## YF3 (P-3c1), (0001) surface, 6.9 Å film
hybrid DFT (HSE06) results
ionization energy: 10.3 eV

## TaCoNiAl (F-43m)
DFT (r2SCAN) results
density of states within about 0.2 eV of the Fermi level: 0.944 states/eV per atom
mean Fermi velocity: 2.292 10⁵ m/s

## Sc4C2SSe (P-6m2), Si atom occupying a C lattice site (Si(C)), substituted fraction x = 1/8
MACE-MPA-0 (machine-learned potential) results
substitution energy: 1.5 eV

## RhCo2NiAg2 (P1)
hybrid DFT (HSE06) results
calculated band gap: 0.0 eV

## Li2CdSiS4(100) slab (I-4), 14.0 Å thick
MS-PBEl results
electron affinity: 2.6 eV

## HfZrTaSe6 (R3)
r2SCAN+D3(BJ) results
density of states within about 0.4 eV of the Fermi level: 0.384 states/eV per atom
energy of mixing from Zr2TaSe6 and Hf2TaSe6 in the R-3 structure: -0.164 meV/atom

## ZnSb2 (P43212), (100) surface, 8.9 Å film
DFT (LDA) results
ionization energy: 5.0 eV

## Cu2HgSiSe4 (Pmn2_1), Ga atom occupying a Si lattice site (Ga(Si)), substituted fraction x = 1/4
hybrid DFT (HSE06) results
remark: doubtful: it includes the strain energy of another functional's geometry
substitution energy: 0.2 eV

## Mn2IrCo2PtAl2 (P-4m2)
DFT (r2SCAN) results
density of states within about 0.4 eV of the Fermi level: 0.417 states/eV per atom
spin polarisation near the Fermi level: 34.14 %
largest spin moment on one atom: 3.473 μB

## SbS (P-3m1), Bi atom occupying a Sb lattice site (Bi(Sb)) (site 2 of 3), substituted fraction x = 1/18
r2SCAN+D3(BJ) results
remark: doubtful: the cells may differ in a second way, such as a distortion that only some of them made, so their differences needn't come from the stated change
lattice constant a: 3.966 Å
lattice constant c: 23.03 Å
change in volume per atom: 1.655 %

## CaRhSi(100) slab (P4/nmm), 6.1 Å thick
DFT (LDA) results
work function: 3.7 eV

## MnFe4Co2Ni (I4/mmm), neutral Mn-on-Ni antisite, 32-atom cell
DFT (r2SCAN) results
mean outward shift of the defect site's first shell of neighbours: 0.020 Å
largest shift of a host atom: 0.028 Å

## AuBi(10-10) slab (P6_3/mmc), 7.9 Å thick
DFT (r2SCAN) results
work function: 3.9 eV

## Mg4La2NiAu (Amm2)
DFT-PBEsol results
density of states within about 0.2 eV of the Fermi level: 0.572 states/eV per atom
shear modulus (Hill average): 26.08 GPa
Young's modulus (Hill average): 67.84 GPa
Poisson's ratio (Hill average): 0.300
longitudinal speed of sound in a polycrystal: 3.998 km/s
transverse speed of sound in a polycrystal: 2.135 km/s

## IrSi(100) slab (P2_1/c), 16.8 Å thick
r2SCAN+rVV10 results
work function: 5.1 eV
experimental value: IrSi (Pnma): work function 5.08 eV (photoemission in UHV)

## Y2Pd6B (R-3m)
DFT-PBEsol results
density of states within about 0.2 eV of the Fermi level: 0.438 states/eV per atom

## Rh3Ga2S2 (R-3m)
DFT-PBEsol results
bulk modulus: 130 GPa

## ScHf2N3 (P-3m1)
DFT-PBEsol results
density of states within about 0.2 eV of the Fermi level: 0.249 states/eV per atom

## ZnSnPSb (I2_12_12_1), Pb atom occupying a Sn lattice site (Pb(Sn)), substituted fraction x = 1/8
WC results
remark: doubtful: it includes the strain energy of another functional's geometry
substitution energy: 0.6 eV

## Tl2PtCl5Br (I4mm), neutral Br vacancy, 36-atom cell
hybrid DFT (HSE06) results
mean outward shift of the defect site's first shell of neighbours: -0.074 Å
largest shift of a host atom: 0.197 Å

## IrCoNiAl3 (Amm2)
DFT-PBEsol results
energy of formation: -0.7 eV/atom

## LaMnF5 (C2/c), Sc atom occupying a La lattice site (Sc(La)), substituted fraction x = 1/4
DFT (r2SCAN) results
remark: not the ground state
net spin moment of the cell: 20 μB
largest spin moment on one atom: 4.408 μB

## HfNi7As2 (I4/mmm), neutral Ni monovacancy (V(Ni)) (4-fold site), periodic cell with 50 atoms
DFT (r2SCAN) results
mean outward shift of the defect site's first shell of neighbours: -0.143 Å
largest shift of a host atom: 0.145 Å

## TaP(100) slab (I4_1md), 8.3 Å thick
hybrid DFT (HSE06) results
remark: doubtful: it includes the strain energy of another functional's geometry
surface energy: 3.1 J/m2